orthorhombic BaH₄O₈P₂, V_H⁰ (site 2 of 2), 60-atom cell
functional: PBEsol+D3(BJ)
net magnetic moment of the simulation cell (spin only): 1 μ_B
largest atomic spin magnetic moment: 0.402 μ_B

cubic InIrMgZr in F4̄3m
functional: DFT (PBEsol)
orientationally averaged effective hole mass (harmonic average): 0.560 m₀
shear modulus (VRH average): 52.50 GPa
isotropic Young's modulus in the Voigt–Reuss–Hill (VRH) scheme: 140.2 GPa
c11: 168.7 GPa
c12: 128.1 GPa

monoclinic HfS₄Se₄Sn₃ in Cm, sheet, 2 layers
functional: TM
calculated direct gap E_g,dir: 0.729 eV

CdI3 in C2, neutral Cd vacancy, 32-atom cell, Cd-rich
functional: HSE06 hybrid DFT
remark: doubtful: it includes the strain energy of another functional's geometry
formation enthalpy: 3.42 eV

tetragonal N₄Ta₂Zn in I4₁/amd, Li_Zn, 1 in 4
functional: r2SCAN meta-GGA
substitution energy: 0.58 eV

tetragonal F₄In₂Pb in I4/mmm, sheet, 2 layers
functional: vdW-DF3-opt1
CBM depth below vacuum: 3.45 eV

tetragonal InO in I4/mmm, Pb_In, 5.56% Pb
functional: r2SCAN meta-GGA
a-axis lattice constant: 3.934 angstrom
c: 9.614 angstrom
average of the 4 shortest interatomic distances from the doping site: 2.285 angstrom
ΔV/V (per-atom volumes): 2.137 %

Ga2Al3As4Sb in Imm2, (010) surface, 4.1 Å film
functional: DFT-LDA
CBM depth below vacuum: 3.87 eV

orthorhombic HfSi₄Ti in Pmma
functional: DFT (PBEsol)
frequency of the lowest Γ-point optical mode (negative values denote imaginary frequencies): 92.97 cm-1

monoclinic Al₃Ti₈ in C2/m, V_Al⁰ (next to 12 Ti), 33-atom cell, Al-rich
functional: r2SCAN meta-GGA
formation enthalpy: 3.69 eV

monoclinic HfNiPt₂Si₄ in Pm, Hf_Ni⁰, 32-atom cell
functional: DFT (PBEsol)
average outward displacement of the defect's nearest neighbors: 0.098 angstrom
largest host-atom relaxation distance: 0.469 angstrom

rhombohedral BaCu in R3̄m
functional: optPBE-vdW
remark: doubtful: the average over energy may be far from the value at the Fermi level itself, and can even change the other way
DOS within ~0.4 eV of E_F: 0.793 states/eV per atom

Co2Ga2Ge in P-3m1
functional: PBEsol+DMFT
max. long-lived d moment (PM state): 0.145 μ_B
highest instantaneous on-site magnetic moment of the d electrons: 1.363 μ_B
quasiparticle mass enhancement 1/Z: 1.333

orthorhombic IrNb(100) slab in Pmma, 13.7 Å film
functional: r2SCAN meta-GGA
DOS within ~0.2 eV of E_F: 0.594 states/eV per atom

orthorhombic Ba₄BiI₅ in Immm
functional: r2SCAN+SOC
electron effective mass: 0.43 m₀

NbMoPt4 in Pmmm
functional: r2SCAN meta-GGA
a-axis lattice constant: 2.783 angstrom
cell length b: 3.968 angstrom
c: 8.414 angstrom
crystal density: 17.32 g/cm³
mean nearest-neighbour (NN) spacing: 2.760 angstrom
smallest interatomic separation: 2.715 angstrom

rhombohedral B₆C₃La₂Pu in R3̄m
functional: HSE06 hybrid DFT
remark: not the ground state; doubtful: it includes the strain energy of another functional's geometry
mixing enthalpy with respect to R3̄m PuB₂C and R3̄m LaB₂C: 15.58 meV atom⁻¹

monoclinic LiNb₃O₈ in P2₁/m
functional: HSE06 hybrid DFT
calculated widest band gap in the vicinity of the Fermi level: 4.147 eV
calculated energy gap between occupied and unoccupied states: 4.147 eV
experiment: LiNb3O8 (P21/c): band gap = 3.71 eV (powder, diffuse reflectance)

monoclinic CuMg₂Sc in C2/m, Li_Mg (12-fold site), 1 in 16
functional: MACE-MPA-0 (machine-learned potential)
substitution energy: 0.26 eV

rhombohedral LaSeSrTe(112̄0) slab in R3m, 11.0 Å film
functional: DFT (PBEsol)
DOS within ~0.2 eV of E_F: 0.492 states/eV per atom

trigonal MgMn₂O₈ in P3̄m1, sheet, 2 layers
functional: r2SCAN+rVV10
VBM depth below vacuum: 8.73 eV

Ti10CuSb5 in C2, Zr substituting for Ti (6-fold site), 1 in 20
functional: HSEsol
DOS within ~0.4 eV of E_F: 0.538 states/eV per atom

triclinic C₄HgMnN₄Se₄ in P1, S_Se, 1 in 8
functional: HSE06 hybrid DFT
remark: doubtful: it relaxed to a cell whose proportions differ from the given one's by over 8%
calculated widest band gap in the vicinity of the Fermi level: 3.420 eV
calculated energy gap between occupied and unoccupied states: 3.420 eV
net magnetic moment of the simulation cell (spin only): 10 μ_B
largest atomic spin magnetic moment: 4.256 μ_B

Yb2H2BrCl in P4mm
functional: DFT (PBEsol)
Debye characteristic temperature from elastic data: 232.4 K